Simulation summary

Formula  Space group  Case  experimental value  Method  Remark  Result
Nb1 S5 V1  P4/nmm, tetragonal  -  -  PBEsol+DMFT  -  largest persistent d-electron local moment in the paramagnet 0.106 Bohr magnetons; largest instantaneous d-shell moment m_inst 1.740 Bohr magnetons; ratio of the quasiparticle effective mass to the band mass 1.094
pentacopper silicide  P-62m, hexagonal  -  -  r²SCAN  -  theoretical band gap 0.00 eV
RbPbRhF6  F-43m  at 2 GPa  -  LDA  -  electron effective mass 0.84 m0
GaAl4As4Sb  Imm2  -  -  PBEsol  -  polycrystalline longitudinal sound velocity 5.321 km/s; transverse sound velocity v_t of the polycrystalline aggregate 3.003 km/s; elastic Debye temperature θ_D 344.6 K
Al1 Mg6 Sn1  P4/mmm, tetragonal  +1.5% biaxial strain in the (100) plane, other dimensions held  -  HSE06  -  theoretical band gap 0.00 eV
BaPdSiGe2  I4mm  -  -  r²SCAN  -  atomic volume 21.1 Å³/atom
B1 Br1 O3 Sr2  P321, trigonal  -  -  PBEsol  -  atomic volume 22.0 Å³/atom
Cs1 F1 Ge1 O3 Pb1  P-6m2, hexagonal  -  -  AM05  doubtful: it includes the strain energy of another functional's geometry  formation energy from the elements -1.54 eV per atom
S2 Se4 Sn2 Ta1  C2/m, monoclinic  +0.75% shear strain between [010] and [100]  -  r2SCAN+D3(BJ)  -  theoretical band gap 0.00 eV
zinc-blende BeSe  F-43m  -2% biaxial strain in the (111) plane  unstrained BeSe (zincblende, F-43m): smallest direct gap = 5.5 eV (direct gap at zone centre)  LDA  -  theoretical minimum vertical band gap 4.179 eV
Ag2 Ba1 Se4 Sn1  P-42c, tetragonal  -  Ag2 Ba1 Se4 Sn1 (I222): volume = 27.81 Å³/atom (298 K, diffraction)  r²SCAN  -  atomic volume 28.2 Å³/atom
xenon  P6_3/mmc, hexagonal  -1.2% biaxial strain in the (0001) plane  -  HSE06+D3  -  strain perpendicular to the (0001) plane 0.508 %
C3H20N4S10  Fmm2, orthorhombic  at 1 GPa  -  r2SCAN+D3(BJ)  -  softest optical mode frequency at q = 0 (negative if unstable) 22.41 cm⁻¹
Ca3 Mg1 O12  C2, monoclinic  -  -  r2SCAN0  -  theoretical minimum vertical band gap 6.012 eV; median photon energy of the optical transitions 13.80 eV
Pt5 Zn3  Pbam, orthorhombic  on the lattice of Pt5Al3  -  HSE03  -  density of states within about 0.4 eV of the Fermi energy 0.409 states/eV per atom
TaAlF5  Immm  -  -  PBEsol  doubtful: a missing or small moment may come from starting with too little spin, or none  density of states within about 0.2 eV of the Fermi energy 1.379 states/eV per atom
PbCdSe2  Pmmn  on the lattice of PbZnSe2  -  rev-vdW-DF2  doubtful: the gap is so narrow that the bands may be crossed or inverted  theoretical band gap 0.10 eV
Ba1 Ca5 O6  C2/m, monoclinic  +3% biaxial strain in the (001) plane  -  SevenNet-l3i5 (machine-learned potential)  -  atomic volume 16.2 Å³/atom
Cu2 In1 Sn1  P-6m2, hexagonal  -  -  r2SCAN+SOC  doubtful: it includes the strain energy of another functional's geometry  configurational energy relative to the ordered P-3m1 structure containing 50% unlike pairs -6.923 meV per atom
Ag4 Al5 Ni1  P3m1, trigonal  -2% biaxial strain in the (0001) plane  -  PBEsol  -  atomic volume 15.2 Å³/atom
VMnCo4Ga2  R-3m  R-3m order with 50% unlike pairs  -  PET-OMat-S (machine-learned potential)  -  G_H 79.78 GPa; VRH-averaged elastic modulus E 207.3 GPa; elastic stiffness c11 307.5 GPa; elastic stiffness c12 115.0 GPa; elastic stiffness c13 95.83 GPa; elastic stiffness c33 319.8 GPa
2H-LiTaSe2  P63/mmc  -  -  SevenNet-0 (machine-learned potential)  -  softest optical mode frequency at q = 0 (negative if unstable) 24.29 cm⁻¹
C10H6Cl2N2S2  P-1, triclinic  at 4 GPa  C10H6Cl2N2S2 (P-1) at ambient pressure: volume = 12.72 Å³/atom (153 K, diffraction)  PBEsol+D3(BJ)  -  atomic volume 9.9 Å³/atom
C4H12Br4FeP  F-43m, cubic  at 1 GPa  -  HISS  -  magnetization M 0.23 Bohr magnetons per atom
Al1 Ru7  Fm-3m, cubic  -  -  rSCAN  -  density of states within about 0.2 eV of the Fermi energy 1.130 states/eV per atom
Pd7 Ti2  C2/m, monoclinic  -  -  MACE-MPA-0 (machine-learned potential)  -  atomic volume 16.1 Å³/atom
C2H14F4O5SeZr  P-1, triclinic  -  -  rVV10  -  G_H 9.82 GPa; VRH-averaged elastic modulus E 25.79 GPa; Poisson's ratio from the Hill-averaged bulk and shear moduli 0.313
15R-silicon carbide  R3m, rhombohedral  +1.5% shear strain between [11-20] and [1-100]  -  PET-OMat-S (machine-learned potential)  -  energy relative to the unstrained structure 1.350 meV per atom; τ 2.787 GPa
In3 Pd4  R-3, rhombohedral  -  -  HSE06  -  density of states within about 0.4 eV of the Fermi energy 0.290 states/eV per atom
Al1 F6 Ni1 Tl1  P312, trigonal  -  -  PBEsol  -  magnetization M 0.22 Bohr magnetons per atom
Cs2 F5 K1 O1 Zr1  I4mm, tetragonal  -  -  HSE06  -  atomic volume 20.6 Å³/atom
Au1 Nb2  I4/mcm, tetragonal  -  -  LDA  -  atomic volume 17.6 Å³/atom